DFT results

FeCoPt2 (Pmmm) / SevenNet-l3i5 (machine-learned potential) / formation energy per atom: -0.15 eV/atom
Ti5Pt3Ni2Ge5 (C2) / HSE06 / volume per atom: 16.3 Å³ per atom
ZrCoSi (Pnma), +3% biaxial strain in the (100) plane, other dimensions held / HSE06 / computed band-gap energy: 0.00 eV
Zr2Ir2Al3Ga (Cm), +2% biaxial strain in the (010) plane / PBEsol / DOS near E_F (about ±0.2 eV): 0.452 states/eV per atom / strain energy: 7.699 meV atom⁻¹ / average of the two in-plane principal stresses (tension taken as positive): 3.478 GPa
trigonal BaSi2 / r2SCAN / unit-cell edge length a: 4.053 Å / lattice parameter c: 5.376 Å / ρ_calc: 4.201 g cm⁻³ / average nearest-neighbor distance: 2.730 Å / d_min(Si–first shell): 2.439 Å / distance from Si to its farthest first-shell neighbor: 2.439 Å [measured: a = 4.065, c = 5.347 Å (polycrystal, powder XRD), density 4.26 g/cm³ (high-pressure form, EuGe2 type)]
Gd2S3-type Y2O3 (Pnma), +1.6% biaxial strain in the (001) plane, other dimensions held / r2SCAN / average nearest-neighbor distance: 2.282 Å / d_min(O–first shell): 2.248 Å / distance from O to its farthest first-shell neighbor: 2.663 Å
Nb2WMo (P4/mmm) / PET-OMat-S (machine-learned potential) / single-crystal elastic constant C44: 41.44 GPa / Poisson's ratio from the Hill-averaged bulk and shear moduli: 0.382 / longitudinal sound speed in the polycrystalline material: 5.097 km s⁻¹ / transverse acoustic velocity v_T in polycrystalline form: 2.230 km s⁻¹ / Debye temperature Θ_D from the average sound velocity: 291.4 K
Nb2NiBi (P21/m) / r2SCAN+SOC / DOS near E_F (about ±0.2 eV): 0.823 states/eV per atom
Cu2GaFeO4 (P-6m2), +1.5% shear strain between [1-100] and [0001] / HSE06 / average nearest-neighbor distance: 1.886 Å / d_min(Fe–first shell): 2.021 Å / distance from Fe to its farthest first-shell neighbor: 2.024 Å
MgNi2TaO6 (R3) / r2SCAN / magnetic moment per atom: 0.30 Bohr magnetons per atom
C6H5IN2 (P-1) / rVV10 / shear modulus (VRH average): 3.94 GPa / Young's modulus (Voigt–Reuss–Hill average): 10.31 GPa / Poisson's ratio from the Hill-averaged bulk and shear moduli: 0.307
Nb2Pt3 (P3m1), at 12 GPa / r2SCAN / DOS near E_F (about ±0.2 eV): 0.791 states/eV per atom
VSn2PtSe8 (P3m1), +1.6% uniaxial strain along [0001] / rVV10 / unit-cell edge length a: 3.812 Å / lattice parameter c: 23.41 Å / ρ_calc: 6.287 g cm⁻³ / average nearest-neighbor distance: 2.667 Å / d_min(V–first shell): 2.588 Å / distance from V to its farthest first-shell neighbor: 2.614 Å
cubic perovskite LaCuO3 / PBEsol+DMFT / highest long-lived on-site d-electron moment in the paramagnetic (PM) phase: 0.094 Bohr magnetons / maximum equal-time d-shell moment: 0.939 Bohr magnetons / quasi-particle mass in units of the bare band mass: 1.297
HfGeO4 (Cmmm), -2.4% biaxial strain in the (100) plane / MACE-MPA-0 (machine-learned potential) / volume per atom: 10.8 Å³ per atom [measured: unstrained HfGeO4 (I41/a): volume 10.34 Å³/atom (diffraction)]
BeCu2TiSe4 (I-42m) / r2SCAN / CBM effective mass: 1.90 m_0
NiGaF5 (Immm) / r2SCAN / largest local spin magnetic moment μ_spin: 1.800 Bohr magnetons
CsAlAsH (P3m1), +2.4% biaxial strain in the (0001) plane / PBEsol / hole eff. mass (directional harmonic avg.): 1.698 m_0 / strain energy: 7.358 meV atom⁻¹ / average of the two in-plane principal stresses (tension taken as positive): 1.979 GPa
Ba2ZrTaO6 (Fm-3m) / AM05 / DOS near E_F (about ±0.2 eV): 0.195 states/eV per atom
Zr3AlN (Cmcm), -1.5% uniaxial strain along [001] / r2SCAN+D3(BJ) / computed band-gap energy: 0.00 eV
Ni2Ru7 (Immm) / r2SCAN+rVV10 / DOS near E_F (about ±0.2 eV): 1.130 states/eV per atom
Pd2CuIn (P4/mmm), -1% biaxial strain in the (110) plane / r2SCAN / unit-cell edge length a: 4.063 Å / lattice parameter c: 3.658 Å / ρ_calc: 10.76 g cm⁻³ / average nearest-neighbor distance: 2.733 Å / d_min(Pd–first shell): 2.733 Å / distance from Pd to its farthest first-shell neighbor: 2.902 Å
LaScAl2O6 (Imm2), +1.6% biaxial strain in the (001) plane / PBEsol / hole eff. mass (directional harmonic avg.): 1.185 m_0 / strain energy: 5.518 meV atom⁻¹ / average of the two in-plane principal stresses (tension taken as positive): 5.583 GPa
PS2 (C2/m) / PET-OMAD-S+D3(BJ) (machine-learned potential) / volume per atom: 18.8 Å³ per atom